PZT 50/50 (Fm-3m, No. 225) by DD-r2SCANH with spin-orbit coupling → calculated energy band gap 3.5 eV
HfNb2O7 (Pa-3, No. 205) by DFT (r2SCAN) → net magnetization 0.0 μB per atom
Ag2BaKTe4 (I4mm, No. 107), pH: 7 by a Pourbaix diagram (r2SCAN+rVV10, with tabulated energies of ions and oxides) → aqueous decomposition free energy ΔG_pbx at 1.23 V and pH 7 2.50 eV per atom, fraction of non-O, non-H atoms dissolved or released as gas at pH 7 and 1.23 V 100 %, V(O-containing solid products)/V(parent) at pH 7, E = 1.23 V 0.0
CrMn3O16P4 (P-1, No. 2), temperature: 300 by Boltzmann equation in r2SCAN+U → mean fractional linewidth ⟨Γ/ω⟩ at T = 300 K from the r2SCAN+U phonon Boltzmann equation 2.39 %, relative contribution of phonon coherences to the lattice thermal conductivity at 300 K (BTE, r2SCAN+U) 12.02 %